Computed values

Within r2SCAN, Bi3ScO6 (R-3) is found to have an electronic permittivity of 5.44, an ionic permittivity of 25.1, a refractive index of 2.33, a birefringence of 0.107, a reflectance below the gap of 0.160 and an electronic polarisability of 22.9 Å³ per formula unit.

PtGaTaO$_6$ (#102) was studied in r2SCAN, where its highest polar longitudinal frequency equals 828 cm-1.

Rb$_2$Cu$_2$TiS$_4$ (#132) (600 K) was studied in r2SCAN, where its lattice thermal conductivity equals 0.95 W/(m K), its isotopically pure lattice thermal conductivity equals 0.95 W/(m K), its lattice thermal conductivity in 100 nm grains equals 0.83 W/(m K), its lattice thermal diffusivity equals 0.54 mm²/s, its isochoric heat capacity equals 1.75 MJ/(m³ K) and its heat capacity weighted anharmonic linewidth percent of frequency equals 6.0.

eta2-CuAl (C2/m) was studied in r2SCAN, where its vibrational free energy (50 K) equals 39 meV/atom, its vibrational free energy (100 K) equals 37 meV/atom, its vibrational free energy (200 K) equals 23 meV/atom, its vibrational free energy (298 K) equals 0.0 meV/atom, its vibrational free energy (600 K) equals -115 meV/atom and its vibrational free energy (1000 K) equals -326 meV/atom.

CsUO$_3$Cl (#11) was studied in r2SCAN, where its volume equals 23.1 Å³/atom. When it is measured, the volume is 22.59 Å³/atom (296 K, diffraction).

Within r2SCAN, Sr$_3$In(BO$_3$)$_3$ (#148) is found to have a highest phonon frequency of 1359 cm-1, a highest longitudinal phonon frequency at gamma of 1356 cm-1, a mean phonon frequency of 468 cm-1, a Debye temperature of the mean phonon frequency of 898 K, a widest phonon gap of 248 cm-1 and a zero point energy of 87.0 meV/atom.

Within r2SCAN+rVV10, Ba$_2$MgZrSe$_5$ (#36) (300 K) is found to have a median free path (heat carriers) of 15 nm, a median speed (heat carriers) of 1.8 km/s and a median lifetime (heat carriers) of 8.8 ps.

Within r2SCAN, SrSiO3 (P212121) is found to have an elastic constant (C11) of 124 GPa, an elastic constant (C12) of 44.4 GPa, an elastic constant (C13) of 30.9 GPa, an elastic constant (C22) of 121 GPa, an elastic constant (C23) of 36.9 GPa and an elastic constant (C33) of 111 GPa.